Computed values

Calculations on MgZnPI in P3m1 with SevenNet-0 (machine-learned potential) yield a heat of formation of -0.49 eV/atom. With rVV10, we obtain for SbB5N6 in P-6m2 a heat of formation of 0.70 eV/atom. Calculations on HfMoB4 in Pmmm with MACE-MPA-0 (machine-learned potential) yield a heat of formation of -0.67 eV/atom. With SCAN, we obtain for BaPbHf2O6 in P4/mmm (remark: doubtful: it includes the strain energy of another functional's geometry) a heat of formation of -3.26 eV/atom. Measurements on IrSi (Pnma) find a formation enthalpy of -127.6 kJ/mol (powder, high-temperature mixing calorimetry). Calculations on orthorhombic IrSi with PBEsol yield a heat of formation of -0.73 eV/atom. With MACE-MPA-0 (machine-learned potential), we obtain for ordered PbS0.4Se0.2Te0.4 in I4mm a heat of formation of -0.46 eV/atom. Experiment gives Mo3Si (cubic, Pm-3n) a formation enthalpy of -116.4 kJ/mol, or -0.3016 eV/atom. Calculations on Mo3Si in Fm-3m with PET-OMat-S (machine-learned potential) yield a heat of formation of -0.05 eV/atom. With MACE-MPA-0 (machine-learned potential), we obtain for TaSbS5 in P2/m a heat of formation of -0.23 eV/atom. Calculations on MoC2 in P63/mmc with PBEsol yield a heat of formation of 0.90 eV/atom. Calculations on hexagonal ZrP with PBE (remark: doubtful: it includes the strain energy of another functional's geometry) yield a heat of formation of -1.43 eV/atom. With PBE, we obtain for ordered SnS0.2SeTe0.8 in P3m1 (remark: doubtful: it includes the strain energy of another functional's geometry) a heat of formation of -0.16 eV/atom. With PBEsol, we obtain for NbSi5C6 in P3m1 a heat of formation of -0.12 eV/atom. With LDA, we obtain for PVSe4 in P-6m2 (remark: doubtful) a heat of formation of -0.25 eV/atom. Calculations on WMoIrAg in Pmm2 with PBEsol yield a heat of formation of 0.16 eV/atom. Calculations on Ag2CoSnS4 in Fmm2 with MACE-MPA-0 (machine-learned potential) yield a heat of formation of -0.21 eV/atom. With SevenNet-l3i5 (machine-learned potential), we obtain for IrCoSi4 in P4/mmm (remark: doubtful: it relaxed to a cell whose proportions differ from the given one's by over 8%) a heat of formation of -0.52 eV/atom. Calculations on Fe2Mn3Ni3 in Pmmm with PBEsol (remark: doubtful) yield a heat of formation of -0.02 eV/atom. Calculations on Pb2Hg2SeTe3 in Pm with SevenNet-0 (machine-learned potential) yield a heat of formation of -0.27 eV/atom. Calculations on Sr4Hf3O10 in I4/mmm with SevenNet-0 (machine-learned potential) yield a heat of formation of -3.33 eV/atom. Calculations on ordered Mg0.25Cd0.75Te in Cm (Cm-type order, 46% pairs of dissimilar atoms) with PBEsol yield a heat of formation of -0.48 eV/atom. With PBEsol, we obtain for LiCaHGeO4 in P2_1 a heat of formation of -2.16 eV/atom. Calculations on BiTaS4 in P-6m2 with PBE+D3(BJ) yield a heat of formation of -0.48 eV/atom. With PBE, we obtain for TiNbSi4 in Amm2 a heat of formation of -0.48 eV/atom. Calculations on Co3NiSi8 in Pm-3m with LAK yield a heat of formation of -0.21 eV/atom. With PET-OMat-S (machine-learned potential), we obtain for Mn2NiPdSb2 in R3m a heat of formation of -0.24 eV/atom. With PBE+D3(BJ), we obtain for Ga3Se2S in Cm a heat of formation of -0.61 eV/atom. With PBE+D3(BJ), we obtain for Cu2ZnCl6 in C2/m a heat of formation of -0.72 eV/atom. With LDA, we obtain for LaYCu2Sb4 in P4mm (remark: doubtful: it includes the strain energy of another functional's geometry) a heat of formation of -0.69 eV/atom. Calculations on PdPtSn2 in Pmn2_1 with PBEsol yield a heat of formation of -0.57 eV/atom. With PET-OMat-S (machine-learned potential), we obtain for Y4AgHg2In in R-3m a heat of formation of -0.47 eV/atom. With PBE, we obtain for VSi4C4Sn in P3m1 a heat of formation of 0.29 eV/atom. With optB88-vdW, we obtain for LiRhAl2 in Fm-3m a heat of formation of -0.73 eV/atom.